Simulation summary

Task: estimate the PET-MAD-S 1.6 (machine-learned potential) result for As1 Ge2 Ti3 Zr3 in P-62m (+2% biaxial strain in the (0001) plane) (remark: without LO-TO splitting).
Answer: maximum zone-center phonon frequency (no LO-TO splitting) 277 cm^-1

Q: What does SevenNet-l3i5 (machine-learned potential) give for Ba1 S3 Y2 in P-3m1 (remark: without LO-TO splitting)?
A: The maximum zone-center phonon frequency (no LO-TO splitting) is 269 cm^-1.

Q: What does r2SCAN meta-GGA give for Br6 Cs2 Ga1 Na1 in Fm-3m (on the lattice of Cs2NaInBr6) (remark: without LO-TO splitting)?
A: The maximum zone-center phonon frequency (no LO-TO splitting) is 171 cm^-1.

Q: What does r2SCAN meta-GGA give for Na2InAsIBr5 in P1 (remark: without LO-TO splitting)?
A: The maximum zone-center phonon frequency (no LO-TO splitting) is 176 cm^-1.

Q: What does PET-OMat-S (machine-learned potential) give for Al5 Pt1 Ru4 in P4/mmm (remark: without LO-TO splitting)?
A: The maximum zone-center phonon frequency (no LO-TO splitting) is 347 cm^-1.

Task: estimate the r2SCAN meta-GGA result for Ba1 Ca2 P1 Sb1 in P4mm (remark: without LO-TO splitting).
Answer: maximum zone-center phonon frequency (no LO-TO splitting) 317 cm^-1

Q: What does DFT (PBEsol) give for In1 Sc1 Se3 Zn1 in Cmcm (remark: without LO-TO splitting)?
A: The maximum zone-center phonon frequency (no LO-TO splitting) is 260 cm^-1.

Task: estimate the HSE06 hybrid DFT result for Ir1 Rh3 in Pm-3m (+3% uniaxial strain along [001], other dimensions held) (remark: without LO-TO splitting).
Answer: maximum zone-center phonon frequency (no LO-TO splitting) 224 cm^-1

Q: What does PET-OMat-S (machine-learned potential) give for aluminium niobate (AlNbO4) in I-4m2 (remark: without LO-TO splitting)?
A: The maximum zone-center phonon frequency (no LO-TO splitting) is 683 cm^-1.

Task: estimate the DFT (PBEsol) result for ordered In0.5Ga0.5Sb in P3m1 (remark: without LO-TO splitting).
Answer: maximum zone-center phonon frequency (no LO-TO splitting) 209 cm^-1

Task: estimate the GAM result for nickel disilicide (NiSi2) in Fm-3m (remark: without LO-TO splitting).
Answer: maximum zone-center phonon frequency (no LO-TO splitting) 383 cm^-1

Q: What does PET-OMAD-S (machine-learned potential) give for Ag2 Al2 S1 Se3 in C2 (remark: without LO-TO splitting)?
A: The maximum zone-center phonon frequency (no LO-TO splitting) is 409 cm^-1.

Task: estimate the DFT (PBEsol) result for La1 Pt2 Zn3 in P6/mmm (remark: without LO-TO splitting).
Answer: maximum zone-center phonon frequency (no LO-TO splitting) 230 cm^-1

Q: What does DFT (PBEsol) give for F6 Na1 Rb2 Zn1 in Fm-3m (remark: without LO-TO splitting)?
A: The maximum zone-center phonon frequency (no LO-TO splitting) is 442 cm^-1.

Q: What does r2SCAN meta-GGA give for palladium tetrafluoride (PdF4) in Fdd2 (+1.6% biaxial strain in the (001) plane) (remark: without LO-TO splitting)?
A: The maximum zone-center phonon frequency (no LO-TO splitting) is 667 cm^-1.

Task: estimate the HSE06 hybrid DFT result for Ti2MoAl2 in C2/m (remark: without LO-TO splitting).
Answer: maximum zone-center phonon frequency (no LO-TO splitting) 363 cm^-1

Task: estimate the DFT (PBEsol) result for C1 Hf1 N2 Nb2 in I4mm (remark: without LO-TO splitting).
Answer: maximum zone-center phonon frequency (no LO-TO splitting) 675 cm^-1

Q: What does PET-OMat-S (machine-learned potential) give for TaTi2Ru in P4/mmm (remark: without LO-TO splitting)?
A: The maximum zone-center phonon frequency (no LO-TO splitting) is 301 cm^-1.

Q: What does PET-OMat-S (machine-learned potential) give for Br2 Cl4 Cs1 In1 Mg1 in C2 (remark: without LO-TO splitting)?
A: The maximum zone-center phonon frequency (no LO-TO splitting) is 284 cm^-1.

Q: What does SevenNet-0 (machine-learned potential) give for Ag2Ga2SSe3 in C2 (remark: without LO-TO splitting)?
A: The maximum zone-center phonon frequency (no LO-TO splitting) is 292 cm^-1.

Q: What does DFT (PBEsol) give for Co2 Fe1 Si1 in Fm-3m (remark: without LO-TO splitting)?
A: The maximum zone-center phonon frequency (no LO-TO splitting) is 329 cm^-1.

Q: What does r2SCAN meta-GGA give for As1 Au1 Pt6 in Fm-3m (remark: without LO-TO splitting)?
A: The maximum zone-center phonon frequency (no LO-TO splitting) is 187 cm^-1.

Task: estimate the r2SCAN meta-GGA result for In3 S1 Se1 in P2/m (remark: without LO-TO splitting).
Answer: maximum zone-center phonon frequency (no LO-TO splitting) 210 cm^-1

Q: What does DFT-LDA give for As2 S1 Se2 in R-3m (remark: without LO-TO splitting)?
A: The maximum zone-center phonon frequency (no LO-TO splitting) is 264 cm^-1.

Q: What does DFT (PBEsol) give for Al1 In1 P1 Sb1 in Pmm2 (on the lattice of InGaPSb) (remark: without LO-TO splitting)?
A: The maximum zone-center phonon frequency (no LO-TO splitting) is 379 cm^-1.

Task: estimate the r2SCAN meta-GGA result for Cl8 Hg2 Pd1 Rb2 in C2/m (remark: without LO-TO splitting).
Answer: maximum zone-center phonon frequency (no LO-TO splitting) 342 cm^-1

Task: estimate the DFT (PBEsol) result for ordered Sr0.5Ca0.5O in I41/amd (-1.5% uniaxial strain along [110]) (remark: without LO-TO splitting).
Answer: maximum zone-center phonon frequency (no LO-TO splitting) 347 cm^-1

Experimentally, CdSe (wurtzite, P63mc) at ambient pressure has a zone-centre TO phonon of 171 cm⁻¹ (A1, Raman spectroscopy).
Q: What does DFT-LDA give for CdSe in Fm-3m (at 2 GPa) (remark: without LO-TO splitting)?
A: The maximum zone-center phonon frequency (no LO-TO splitting) is 119 cm^-1.

Q: What does DFT (PBEsol) give for Hf1 Nb5 in C2/m (remark: without LO-TO splitting)?
A: The maximum zone-center phonon frequency (no LO-TO splitting) is 189 cm^-1.

Task: estimate the rVV10 result for laitakarite (Bi4Se3) (remark: without LO-TO splitting).
Answer: maximum zone-center phonon frequency (no LO-TO splitting) 153 cm^-1

Task: estimate the DFT (PBEsol) result for Sc4Sb3Se in Cmmm (remark: without LO-TO splitting).
Answer: maximum zone-center phonon frequency (no LO-TO splitting) 251 cm^-1

Experimentally, unstrained ZnO (P63mc) has a highest zone-centre phonon of 551.7 cm⁻¹ (single crystal, 10 K, inelastic neutron scattering).
Q: What does optB88-vdW give for wurtzite zinc(II) oxide (-0.5% uniaxial strain along [1-100]) (remark: without LO-TO splitting)?
A: The maximum zone-center phonon frequency (no LO-TO splitting) is 552 cm^-1.